According to LDA, Mo2S2SeTe [P3m1] (+1.5% biaxial strain in the (0001) plane) has a calculated direct gap Eg,dir of 1.116 eV.
According to HSE06, Sn4AsF4Cl [Cm, #8] (under 4.5 GPa) has a calculated direct gap Eg,dir of 0.480 eV.
According to PBE, a 2D form of aluminum nitride (AlN) (uniaxial Δa/a0 = +1.6%, with a the shortest lattice vector) has a calculated direct gap Eg,dir of 3.490 eV.
At the GW (G0W0@PBE) level, AlBN2 [P-4m2, #115] ((100) plane strained biaxially by -2%) shows a calculated direct gap Eg,dir of 4.253 eV.
At the LDA level, In2Al3BN6 [Cm, #8] shows a calculated direct gap Eg,dir of 1.720 eV.
At the GW (G0W0@LDA) level, Sn2S3Se [P3m1, #156] shows a calculated direct gap Eg,dir of 1.477 eV.
At the HSE06@PBE level, YGaAl2N4 [P3m1, #156] shows a calculated direct gap Eg,dir of 3.239 eV.
According to HSE06, GeSi3O8 [P2/m, #10] has a calculated direct gap Eg,dir of 5.781 eV.
According to GW (G0W0@PBE), cesium bromide (CsBr) [Pm-3m, #221] (using the TlBr cell parameters) has a calculated direct gap Eg,dir of 6.736 eV. Measurements on unstrained CsBr (CsCl type, Pm-3m) find a band gap of 7.3 eV (mostly low-temperature values).
At the PBE+D3(BJ) level, CsBiO2 [C2/c] (on the lattice of RbBiO2) shows a calculated direct gap Eg,dir of 2.089 eV.
According to PBE, berlinite-type gallium phosphate has a calculated direct gap Eg,dir of 5.008 eV. When GaPO4 (P3121) is measured, the band gap is 7.1 eV.
At the GLLB-SC level, wurtzite zinc sulfide [P63mc, #186] ((0001) plane strained biaxially by +1%) shows a calculated direct gap Eg,dir of 3.514 eV. As measured, unstrained ZnS (2H, P63mc) has a band gap of 3.91 eV (2 K, gap at Gamma).
According to HSE06@PBE, In4Se3S [P3m1, #156] ((0001) plane strained biaxially by -0.75%) has a calculated direct gap Eg,dir of 1.256 eV.
According to revPBE, InBN2 [P-4m2] (+1% uniaxial strain along [110]) has a calculated direct gap Eg,dir of 0.678 eV.
According to HSE06@PBE, SiGe [Imm2, #44] ((100) plane strained biaxially by -1.5%) has a calculated direct gap Eg,dir of 1.549 eV.
At the revTPSS level, In2GaSc3N6 [Cm] (on the lattice of In2GaAl3N6) shows a calculated direct gap Eg,dir of 2.138 eV.
According to GW (G0W0@PBE), CdZnSi2O6 [R3, #146] ((0001) plane strained biaxially by +4.5%) has a calculated direct gap Eg,dir of 4.385 eV.
According to mBJ, Ge5Si [Imm2, #44] has a calculated direct gap Eg,dir of 1.396 eV.
According to PBE0@PBE, K4PtPdF12 [R-3m, #166] has a calculated direct gap Eg,dir of 4.535 eV.
According to PBE, CoF2 [P42/mnm] (-2.4% biaxial strain in the (001) plane) has a calculated direct gap Eg,dir of 0.620 eV.
At the PBEsol level, TlNbO4 [Cmmm, #65] shows a calculated direct gap Eg,dir of 1.363 eV.
At the B3LYP level, Sc2GeHfO7 [Cm] (+2% biaxial strain in the (001) plane) shows a calculated direct gap Eg,dir of 6.615 eV.
According to GW (G0W0@PBE), Tl3VSe4 [I-43m, #217] has a calculated direct gap Eg,dir of 2.613 eV.
According to r2SCAN, zirconia (ZrO2) [I41/amd, #141] (using the TiO2 cell parameters) has a calculated direct gap Eg,dir of 4.700 eV. In experiments on unstrained ZrO2 (monoclinic, P21/c), the smallest direct gap is 5.3 eV (electron energy loss spectroscopy).
At the r²SCANh level, zirconium silicate (ZrSiO4) [P-421m, #113] shows a calculated direct gap Eg,dir of 4.134 eV.
According to GW (G0W0@PBE), Sc2SeTe2 [R3m] has a calculated direct gap Eg,dir of 2.261 eV.
According to PBEsol, BaPbHf2O6 [P4/mmm, #123] (+5.4% shear deformation between [100] and [001]) has a calculated direct gap Eg,dir of 3.315 eV.
According to HSEsol, Sn2Ge2SeSTe2 [Pm, #6] ((001) plane strained biaxially by +3%) (remark: doubtful: the step to a band edge, which was taken from another method's bands, may not hold here) has a calculated direct gap Eg,dir of 0.671 eV.
According to revPBE, LuYAl2O6 [P4/mmm] has a calculated direct gap Eg,dir of 3.713 eV.
According to PBE+rVV10L, Cd2TiSnO6 [R3, #146] ((0001) plane strained biaxially by +0.8%) has a calculated direct gap Eg,dir of 2.283 eV.
At the PBE0@PBE level, GeSi4C5 [P3m1, #156] (using the SnSi4C5 cell parameters) shows a calculated direct gap Eg,dir of 4.508 eV.
At the HSE06@PBE level, GeSi7C8 [P3m1, #156] (+2.25% shear deformation between [1-100] and [0001]) shows a calculated direct gap Eg,dir of 4.329 eV.